{"compound": "Cu₂FeTi₂", "space_group": "I4/mmm, #139", "method": "DFT (r2SCAN)", "formation energy from the elements [eV per atom]": -0.17}
{"compound": "CoTa₂V", "space_group": "Fm3̄m, #225", "method": "DFT (r2SCAN)", "average volume per atom [A^3/atom]": 14.9}
{"compound": "B₃Ta", "space_group": "C2/m, #12", "method": "DFT (r2SCAN)", "magnetic moment [Bohr magnetons per atom]": 0.00}
{"compound": "Ag₂Sn₂Sr", "space_group": "I4/mmm, #139", "method": "DFT (r2SCAN)", "formation energy from the elements [eV per atom]": -0.39}
{"compound": "β-hafnium nitride bromide", "method": "r²SCAN+D4", "formation energy from the elements [eV per atom]": -1.95}
{"compound": "Li2Mn2OS2", "space_group": "Cmce", "method": "DFT (r2SCAN)", "mass density [g/cm^3]": 3.22, "E_compound − E_competing phases [meV per atom]": 69, "E_coh [eV per atom]": 4.07}
{"compound": "Li₂MgS₄Sn", "space_group": "Pc, #7", "method": "HSE06 with spin-orbit coupling", "minimum direct gap minus fundamental gap from HSE06 with spin-orbit coupling [eV]": 0.00, "Eg(HSE06) − Eg(HSE06+SOC) [eV]": 0.02}
{"compound": "niobium pyrophosphate (NbP₂O₇)", "space_group": "P1̄, #2", "method": "DFT (r2SCAN)", "mass density [g/cm^3]": 2.98, "E_compound − E_competing phases [meV per atom]": 27, "E_coh [eV per atom]": 5.78}
{"compound": "SmMnB2", "space_group": "Pnma", "system": "no spin", "method": "DFT (r2SCAN)", "remark": "4f levels left out", "computed Eg^dir [eV]": 0.19}
{"compound": "Ba₂BrP₇", "space_group": "P2₁/m, #11", "method": "DFT (r2SCAN)", "bulk elastic modulus [GPa]": 31}
{"compound": "LiThTl", "space_group": "P6₃/mmc, #194", "method": "DFT (PBE)", "computed energy band gap [eV]": 0.00}
{"compound": "Na2LiVO4", "space_group": "Pc", "method": "DFT (PBE)", "formation energy from the elements [eV per atom]": -2.25}
{"compound": "Be₃C₂N₄O", "space_group": "P3m1, #156", "system": "compare: mixture", "method": "BEEF-vdW against the same mixture", "BEEF-vdW energy relative to the mixture of competing phases [meV per atom]": 86}
{"compound": "Ba₂CuO₆Os", "space_group": "I4/mmm, #139", "method": "r²SCANh", "average volume per atom [A^3/atom]": 13.2}
{"compound": "AlAsCo₄Fe₂", "space_group": "P4/mmm, #123", "method": "DFT (r2SCAN)", "mass density [g/cm^3]": 8.02, "E_compound − E_competing phases [meV per atom]": 40, "E_coh [eV per atom]": 4.60, "density of states at the Fermi energy [per eV per atom]": 0.14}
{"compound": "AgIn2S3I", "space_group": "Cm", "method": "DFT (r2SCAN)", "average volume per atom [A^3/atom]": 28.4}
{"compound": "zinc-blende strontium oxide", "experimental value": "SrO (NaCl type, Fm-3m): formation enthalpy = -592 kJ/mol, or -3.068 eV/atom (298 K)", "method": "DFT (PBE)", "formation energy from the elements [eV per atom]": -2.58}
{"compound": "K₃O₄Pt₂", "space_group": "Cmcm, #63", "method": "DFT (r2SCAN)", "remark": "the magnetic order is undecided", "magnetic moment [Bohr magnetons per atom]": 0.11}
{"compound": "NaCo8S8", "space_group": "Fm-3m", "method": "DFT (r2SCAN)", "maximum local moment m_max [Bohr magnetons]": 2.10, "saturation magnetization [T]": 0.04, "lowest energy among non-FM spin configurations, referenced to FM [meV per magnetic atom]": -84}
{"compound": "dicalcium germanide (Ca₂Ge)", "space_group": "Fm3̄m, #225", "method": "hybrid DFT (HSE06)", "computed Eg^dir [eV]": 1.08}
{"compound": "Ta₅Te₂W", "space_group": "P4mm, #99", "system": "compare: mixture", "method": "PBEsol against the same mixture", "ΔE vs. competing-phase mixture (PBEsol) [meV per atom]": 39}
{"compound": "Br₆Cs₂CuSc", "space_group": "Fm3̄m, #225", "method": "DFT (r2SCAN)", "magnetic moment [Bohr magnetons per atom]": 0.00}
{"compound": "CClN₃Sr₃", "space_group": "P3m1, #156", "method": "DFT (r2SCAN)", "average volume per atom [A^3/atom]": 20.4}
{"compound": "NaFeO2", "space_group": "Fd-3m", "system": "gap: own, wavelength: 589, thickness: 500", "method": "r²SCAN+U with independent particles and r²SCAN+U's gap", "absorption coefficient at 589 nm [per μm]": 0.02, "photovoltaic efficiency limit for an absorber thickness of 500 nm [%]": 16.0, "ε∞ (IPA)": 4.63}
{"compound": "Tl2SeS", "space_group": "Fmmm", "method": "a fit to the RPA's screening (on r²SCAN's bands)", "range-separation parameter of the model dielectric function [Å⁻¹]": 1.20}
{"compound": "Mn₃Pb₂", "space_group": "Ibam, #72", "method": "DFT (r2SCAN)", "average volume per atom [A^3/atom]": 21.5}
{"compound": "pyrochlore silver antimonate", "experimental value": "band gap = 2.3 eV (powder, spectroscopic ellipsometry)", "method": "evGW0", "computed energy band gap [eV]": 2.82}
{"compound": "SrPbCu2O4", "space_group": "Imm2", "method": "DFT (r2SCAN)", "mass density [g/cm^3]": 7.46, "E_coh [eV per atom]": 4.36, "density of states at the Fermi energy [per eV per atom]": 0.092}
{"compound": "Br₉Lu₂Rb₃", "space_group": "P3̄m1, #164", "method": "DFT (PBE)", "mass density [g/cm^3]": 4.21, "E_compound − E_competing phases [meV per atom]": -2, "E_coh [eV per atom]": 3.47}
{"compound": "AlAsNb₂Ru₃", "space_group": "R3m, #160", "system": "NM calculation", "method": "DFT (r2SCAN)", "average volume per atom [A^3/atom]": 15.9}
{"compound": "As₂Au₂BaEu₂", "space_group": "Immm, #71", "method": "DFT (PBE)", "formation energy from the elements [eV per atom]": -0.98}
{"compound": "KPdRb", "space_group": "P6₃/mmc, #194", "method": "DFT (r2SCAN)", "formation energy from the elements [eV per atom]": 0.11}